Computed values

SrAg2GaSn (Imm2) | GGA-PBEsol | volume: 23 A^3/atom
VMoAs4(010) surface (Cm), 9.8 Å film | GGA-PBEsol | work function Φ: 4.6 eV
Ag3BiSe4 (P-43m) | GGA-PBEsol | density of electronic states g(E) within roughly 0.4 eV on either side of the Fermi level: 0.615 states/eV per atom
In5Ga3Se7S (P1), Cd on the Ga site (site 2 of 3), 1 in 6 | rVV10 (remark: doubtful: the moment doesn't fit the electron count, so bands are partly filled on this k-mesh) | net spin magnetisation per cell: 0.504 μB | largest local spin magnetic moment μ_spin: 0.035 μB
zinc-blende GaN (F-43m), V substituting for Ga, 1 in 16 | TASK | net spin magnetisation per cell: 2 μB | largest local spin magnetic moment μ_spin: 1.966 μB
MnPtSe4 (C2/m), 2D form, 2 layers | rev-vdW-DF2+U (remark: not the ground state) | net spin moment: 0.5 Bohr magnetons per atom
InGaSSe (P3m1) | HSE06+D3 | lattice constant a: 3.801 Å | unit cell dimension c: 8.263 Å | mass per unit volume: 4.747 g/cm3 | mean distance to the closest neighbouring atom: 2.494 Å | mean interlayer d-spacing: 8.263 Å
BaZrO3 (I4/mcm) | HISS | calculated largest energy gap near the Fermi level: 5.555 eV | calculated E_LUMO − E_HOMO: 5.555 eV [observed: BaZrO3 (Pm-3m): optical gap 4.76 eV (assuming an indirect gap, at an unstated temperature, from a Tauc plot of transmission, on a single crystal)]
LaCo4B4(001) surface (P42/n), 7.5 Å film | WC | work function Φ: 3.5 eV
ScZrRuGa (P4mm), Cd substituting for Sc, 1 in 8 | GGA-PBEsol | density of electronic states g(E) within roughly 0.4 eV on either side of the Fermi level: 0.404 states/eV per atom
Ti3Mo2Al(110) surface (P4/mmm), 9.1 Å film | HSE06 hybrid DFT (remark: doubtful: it includes the strain energy of another functional's geometry) | surface energy: 2.3 J m⁻²
Cs2CuMnI6 (I4/mmm) | SevenNet-0 (machine-learned potential) | enthalpy of formation: -0.9 eV/atom
RuCo4Ni (Amm2), (110) surface, 6.4 Å film | WC | net spin moment: 1.4 Bohr magnetons per atom
TaTe5 (Cmcm), 2D form, 1 layer | rVV10 | density of electronic states g(E) within roughly 0.2 eV on either side of the Fermi level: 0.472 states/eV per atom
Sb3Te2 (R-3m) | GGA-PBEsol (remark: without LO-TO splitting) | highest-frequency Γ mode without LO–TO splitting: 155 cm-1
α-NiMoO4 (C2/m), Se on the Mo site (site 2 of 2), 1 in 4 | r²SCAN+rVV10 | net spin magnetisation per cell: 8 μB | largest local spin magnetic moment μ_spin: 1.684 μB